First-principles data

| compound | space group | measured | method | elastic stiffness constant C44 [GPa] | polycrystalline Poisson's ratio ν (Hill average) | vL (polycrystal) [km s⁻¹] | speed of sound (shear waves, polycrystal) [km s⁻¹] | Debye temperature (elastic) [K] |
|---|---|---|---|---|---|---|---|---|
| Ag | Fm-3m | C44 = 46 GPa (single crystal, 300 K), Poisson's ratio = 0.367 (293 K, isotropic aggregate), longitudinal speed of sound = 3.65 km/s (polycrystal, 295 K), transverse speed of sound = 1.61 km/s (isotropic), Debye temperature = 215 K (representative value) | SCAN | 43.94 | 0.370 | 3.820 | 1.737 | 227.0 |